{"formula": "hexagonal vanadium disilicide", "xc": "BEEF-vdW", "total magnetic moment per atom [Bohr magnetons per atom]": 0.0}
{"formula": "fluorite-type LaH2", "sg": "Fm-3m", "xc": "revPBE+D3", "total magnetic moment per atom [Bohr magnetons per atom]": 0.0}
{"formula": "WCeO₄Cl", "sg": "Pc", "xc": "RPBE", "total magnetic moment per atom [Bohr magnetons per atom]": 0.1}
{"formula": "fluorite europium difluoride", "xc": "vdW-DF2", "total magnetic moment per atom [Bohr magnetons per atom]": 2.3}
{"formula": "2-manganese tetraphosphide", "xc": "PBE", "total magnetic moment per atom [Bohr magnetons per atom]": 0.0}
{"formula": "fluorite uranium(IV) oxide", "xc": "optB86b-vdW", "total magnetic moment per atom [Bohr magnetons per atom]": 0.7}
{"formula": "T′-phase neodymium copper oxide", "xc": "RPBE", "remark": "4f moments left out", "total magnetic moment per atom [Bohr magnetons per atom]": 0.0}
{"formula": "Ru₂Gd", "sg": "P6₃/mmc", "xc": "vdW-DF-cx", "total magnetic moment per atom [Bohr magnetons per atom]": 2.3, "observed": "saturation moment per atom = 2.12 μB (C14)"}
{"formula": "B2 IrLu", "sg": "Pm3̄m", "xc": "vdW-DF3-opt2", "total magnetic moment per atom [Bohr magnetons per atom]": 0.0}
{"formula": "manganese selenophosphate", "sg": "R3̄", "xc": "LDA", "remark": "in its own antiferromagnetic order", "total magnetic moment per atom [Bohr magnetons per atom]": 0.0}
{"formula": "cubic thallium manganese trichloride", "xc": "rVV10", "remark": "in its own antiferromagnetic order", "total magnetic moment per atom [Bohr magnetons per atom]": 0.0}
{"formula": "alpha-PtTi", "xc": "BLYP", "total magnetic moment per atom [Bohr magnetons per atom]": 0.0}
{"formula": "B2 RuHf", "xc": "revPBE+D3", "total magnetic moment per atom [Bohr magnetons per atom]": 0.0}
{"formula": "Gd4GaSbS9", "sg": "Aea2", "xc": "LDA", "total magnetic moment per atom [Bohr magnetons per atom]": 0.0}
{"formula": "bismuth manganese trioxide", "sg": "C2/c", "xc": "BLYP", "remark": "in its own antiferromagnetic order", "total magnetic moment per atom [Bohr magnetons per atom]": 0.0, "observed": "saturation moment per atom = 0.784 μB (monoclinic distorted perovskite, magnetization)"}
{"formula": "MgFe2O4", "sg": "Imma", "xc": "HSEsol", "total magnetic moment per atom [Bohr magnetons per atom]": 0.0, "observed": "MgFe2O4 (spinel, Fd-3m): saturation moment per atom = 0.157 μB (extrapolated to 0 K)"}
{"formula": "europium manganite", "sg": "Pnma", "xc": "PBE", "total magnetic moment per atom [Bohr magnetons per atom]": 0.6}
{"formula": "europium(III) phosphate", "sg": "P2₁/c", "xc": "vdW-DF-cx", "total magnetic moment per atom [Bohr magnetons per atom]": 1.0}
{"formula": "Fe2(SeO3)3", "sg": "P63/m", "xc": "r2SCAN", "remark": "in its own antiferromagnetic order", "total magnetic moment per atom [Bohr magnetons per atom]": 0.0}
{"formula": "In₃Gd", "sg": "Pm3̄m", "xc": "PBE0", "remark": "in its own antiferromagnetic order", "total magnetic moment per atom [Bohr magnetons per atom]": 0.0}
{"formula": "full-Heusler AlVMn₂", "xc": "B3LYP", "total magnetic moment per atom [Bohr magnetons per atom]": 1.2, "observed": "saturation moment per atom = 0.485 μB (full Heusler, 5 K, magnetisation)"}
{"formula": "orthorhombic FeLuO₃", "xc": "PBE+U", "remark": "in its own antiferromagnetic order", "total magnetic moment per atom [Bohr magnetons per atom]": 0.0, "observed": "saturation moment per atom = 0.0108 μB (orthoferrite, in a saturating field, weak ferromagnetic moment of canted antiferromagnet)"}
{"formula": "CuSO4·5H2O", "sg": "P-1", "xc": "MS2", "total magnetic moment per atom [Bohr magnetons per atom]": 0.0}
{"formula": "Cr2(SO4)3", "sg": "R-3", "xc": "r2SCAN0", "remark": "in its own antiferromagnetic order", "total magnetic moment per atom [Bohr magnetons per atom]": 0.0}